r2SCAN+rVV10 predicts that LiBiHf2S6 (space group C2/m) has a calculated energy band gap of 2.19 eV. HSE06+D3 gives α-PtO$_{2}$ (space group P$\bar{3}$m1, no. 164) a calculated energy band gap of 3.11 eV. Experimentally, PtO2 (P-3m1) has a band gap of 1.8 eV (nanostructure, quoted from Jin et al.). r²SCAN gives K$_{4}$CuF$_{6}$ (space group P$\bar{1}$, no. 2) a theoretical density of 2.91 g/cm3, a decomposition energy (negative if stable) of 50 meV per atom and a cohesive energy E$_{c}$ of 3.79 eV/atom. r²SCAN predicts that LiBe$_{4}$AlN$_{4}$ (space group P2/c, no. 13) has a magnetization M of 0.00 Bohr magnetons per atom. GGA-PBE gives K$_{2}$WCl$_{6}$ (space group Fm$\bar{3}$m, no. 225) a largest local moment of 1.16 μB, a μ_0M_s of 0.09 T, a modulus of the electron spin polarization P(E$_{F}$) of 100 % and a min(E$_{non}$-FM) − E$_{FM}$ of 33 meV per magnetic atom. GGA-PBE gives CaFeOS (space group P63mc) a theoretical density of 3.55 g/cm3, a decomposition energy (negative if stable) of 104 meV per atom, a cohesive energy E$_{c}$ of 4.88 eV/atom and a N(E$_{F}$) of 0.35 per eV per atom. r²SCAN gives Ti$_{6}$Al$_{2}$H (space group Fm$\bar{3}$m, no. 225) an E$_{f}$ of -0.35 eV/atom. r²SCAN predicts that Mn$_{3}$BiSb (space group P$\bar{6}$m2, no. 187) has a magnetization M of 0.00 Bohr magnetons per atom. GGA-PBE gives TmIr$_{2}$B$_{2}$ (space group Fddd, no. 70) a shear modulus of 52 GPa and a Young's modulus of elasticity of 144 GPa. HSE gives PuF$_{4}$ (space group P$\bar{4}$2$_{1}$c, no. 114) a volume per atom of 13.4 Å^3/atom. r²SCAN gives GdCuGa$_{3}$ (space group I4mm, no. 107) (remark: the magnetic order is undecided) a magnetization M of 1.42 Bohr magnetons per atom. r2SCAN+rVV10 gives Sr2Mn3P3F (space group P4/nmm) a magnetization M of 0.00 Bohr magnetons per atom.